Measurements on SnO2 (P42/mnm) at ambient pressure find an electron mass of 0.3 m_e (density-of-states). With GLLB-SC, we obtain for rutile SnO₂ in P4₂/mnm, No. 136 (under an applied pressure of 4 GPa) an electron band mass of 0.26 m₀.

Measurements on ZrAg (P4/nmm) at ambient pressure find a volume of 19.85 Å³/atom (diffraction). With GGA-PBEsol, we obtain for B11 ZrAg in P4/nmm, No. 129 (under an applied pressure of 6 GPa) a volume of 19 Å3/atom.

With HSE06@PBE, we obtain for GaAlN₂ in P3m1, No. 156 (+1.2% isotropic strain within the (0001) plane) a calculated lowest direct band-gap energy E_dir of 4.061 eV.

Calculations on InB₃P₄ in P-4m2, No. 115 with PBEsol+D3 yield a DOS near E_F (about ±0.2 eV) of 0.096 states/eV per atom.

With GGA-PBEsol, we obtain for Ga₃AlSb₄ in P-4m2, No. 115 a volume of 29 Å3/atom.

With GGA-PBEsol, we obtain for WRu₂In in Fm-3m, No. 225 (remark: doubtful: the cell is unstable against strain in DFT) a stiffness matrix element C11 of 231.4 GPa, a stiffness matrix element C12 of 273.1 GPa and a stiffness matrix element C44 of 70.47 GPa.

With HSE, we obtain for Al₄As₃Sb in P3m1, No. 156 a calculated band gap of 1.2 eV.

Calculations on Heusler ScPd2Sn in Fm-3m with r²SCAN yield a DOS near E_F (about ±0.2 eV) of 0.452 states/eV per atom and a mean magnitude of the group velocity on the Fermi surface of 5.298 10⁵ m/s.

With GGA-PBEsol, we obtain for TiZrN₂ in P-6m2, No. 187 (using the HfZrN₂ cell parameters) a bulk resistivity at room temperature of 27 uOhm cm.

With GGA-PBE, we obtain for CuPt in P4/mmm, No. 123 a volume of 14 Å3/atom.

In the lab, TiH2 (phase not stated) shows a formation enthalpy of -144.3 kJ/mol (298 K). With GGA-PBEsol, we obtain for TiH₂ in P4₂/mnm, No. 136 a heat of formation of -0.4 eV per atom.

As measured, BP (F-43m) has a smallest direct gap of 4.25 eV (film, photo- and electroreflectance). With GW (G₀W₀@PBE), we obtain for c-BP (+1.5% strain applied along the [111] axis) a calculated lowest direct band-gap energy E_dir of 4.068 eV.

Calculations on Sr₃PbTe₄ in Pm-3m, No. 221 with GGA-PBEsol yield a density ρ of 5.713 g/cm^3, a mean nearest-neighbor separation of 3.290 Å, an a-axis length of 6.581 Å, a Sr–neighbour distance averaged over the 6 closest atoms of 3.290 Å and a Pb–neighbour distance averaged over the 6 closest atoms of 3.290 Å.

Calculations on hexagonal La₂O₂S in P-3m1, No. 164 with GGA-PBEsol yield a VRH shear modulus G of 53.44 GPa, an E_VRH of 137.6 GPa, a stiffness matrix element C11 of 174.6 GPa, a stiffness matrix element C12 of 81.89 GPa, a stiffness matrix element C13 of 73.16 GPa and a stiffness matrix element C33 of 166.3 GPa.

Calculations on ScInAlN3 in P3m1 with GGA-PBEsol yield a heat of formation of -1.0 eV per atom.

Experimentally, Mg2SiO4 (forsterite, Pnma) has a thermal conductivity of 5.15 W/(m K) (295 K). Calculations on Mg2SiO4 in Fd-3m with GGA-PBEsol yield a lowest zone-centre optic mode frequency (negative when imaginary) of 201.9 cm⁻¹, a lattice thermal conductivity at 300 K, averaged over x, y and z of 31.32 W/mK and a lattice thermal conductivity (κ_xx + κ_yy + κ_zz)/3 at 300 K with one isotope per element of 32.24 W/mK.

With GGA-PBEsol, we obtain for AgRhO₂ in R-3m, No. 166 (using the NaRhO₂ cell parameters) a calculated lowest direct band-gap energy E_dir of 0.278 eV.

In the lab, unstrained GaP (F-43m) shows a volume of 20.24 Å³/atom (diffraction). With GFN1-xTB (tight binding), we obtain for zinc-blende GaP in F-43m (-2.25% biaxial strain in the (001) plane) a volume of 22 Å3/atom.

With GGA-PBE, we obtain for K2S in Fm-3m (at 2 GPa) a calculated band gap of 2.6 eV.

As measured, MgS (Fm-3m) at ambient pressure has a volume of 17.61 Å³/atom (diffraction). With PET-OMAD-S (machine-learned potential), we obtain for rock-salt MgS (under an applied pressure of 15 GPa) a volume of 15 Å3/atom.

Calculations on hexagonal Ni₃N with HSEsol yield a calculated band gap of 0.0 eV.

Calculations on RhGa₃ in Pm-3m, No. 221 with r²SCAN yield a density ρ of 8.819 g/cm^3, a mean nearest-neighbor separation of 2.749 Å, an a-axis length of 3.888 Å and a mean distance d_avg of the 12 nearest atoms from the Ga site of 2.749 Å.

With GGA-PBEsol, we obtain for Mo₂ZrCN₂ in P3m1, No. 156 a bulk resistivity × MFP, basal plane of 7.104 10⁻¹⁶ Ω m², a ρ × λ parallel to the c axis of 20.68 10⁻¹⁶ Ω m², an isotropic Poisson ratio (VRH) of 0.334, a polycrystalline longitudinal sound velocity of 7.412 km/s, a polycrystalline transverse sound velocity of 3.702 km/s and a Θ_D (elastic) of 562.1 K.

Calculations on TaP in P-6m2, No. 187 with r²SCAN yield a volume of 16 Å3/atom.

In experiments on unstrained BAs (zinc blende, F-43m), the smallest direct gap is 4.12 eV (300 K, spectroscopic ellipsometry). Calculations on cubic BAs in F-43m, No. 216 ((001) in-plane biaxial strain of +2.25%, no out-of-plane cell relaxation) with GW (G₀W₀@PBEsol) yield a calculated lowest direct band-gap energy E_dir of 3.814 eV.

Experiment gives ZnTe (zincblende, F-43m) a hole mass of 0.6 m_e. With DFT-LDA, we obtain for hexagonal ZnTe in P6₃mc, No. 186 a reciprocal of the direction-averaged inverse hole effective mass of 0.228 m₀.

Calculations on Si2GeSn in Fmm2 with PET-OMat-S (machine-learned potential) yield a volume of 26 Å3/atom.

Calculations on RuIrPtCu in P3m1 with PET-MAD-S 1.6 (machine-learned potential) (remark: without LO-TO splitting) yield a top zone-centre optical mode of 259 cm⁻¹.

As measured, Mo (Im-3m) has a product of resistivity and mean free path of 7.7 10⁻¹⁶ Ω m² (film, 295 K, by Fuchs' model, Fuchs-Sondheimer fit of resistivity against thickness). As measured, Mo (Im-3m) at ambient pressure has a plasma energy of 5.78 eV (from infrared Drude fit, optical). With DFT-LDA, we obtain for body-centered cubic Mo (under an applied pressure of 7.5 GPa) a DOS near E_F (about ±0.2 eV) of 0.623 states/eV per atom, a mean magnitude of the group velocity on the Fermi surface of 8.267 10⁵ m/s, a free-carrier plasma energy averaged over all directions of 9.358 eV and a product of resistivity and electron mean free path, averaged over directions of 5.444 10⁻¹⁶ Ω m².

When CdTe (F-43m) at ambient pressure is measured, the longitudinal speed of sound is 3.08 km/s. When CdTe (cubic, F-43m) at ambient pressure is measured, the C44 is 20.4 GPa. When CdTe (zinc blende, F-43m) at ambient pressure is measured, the Debye temperature is 163 K (from elastic constants). When CdTe (zincblende, F-43m) at ambient pressure is measured, the Poisson's ratio is 0.41 and the transverse speed of sound is 1.7 km/s (300 K). Calculations on zinc-blende CdTe in F-43m (at 3 GPa) with GGA-PBEsol yield a stiffness matrix element C44 of 18.35 GPa, an isotropic Poisson ratio (VRH) of 0.394, a polycrystalline longitudinal sound velocity of 3.416 km/s, a polycrystalline transverse sound velocity of 1.428 km/s and a Θ_D (elastic) of 151.3 K.

Experiment gives Cd (P63/mmc) a band gap of 0 eV (a metal, no gap). Calculations on hcp Cd with RPBE yield a calculated band gap of 0.0 eV.

Measurements on unstrained YZn (Pm-3m) find a band gap of 0 eV (a metal, no gap). With GGA-PBE, we obtain for B2 YZn (+2% isotropic strain within the (001) plane) a calculated band gap of 0.0 eV.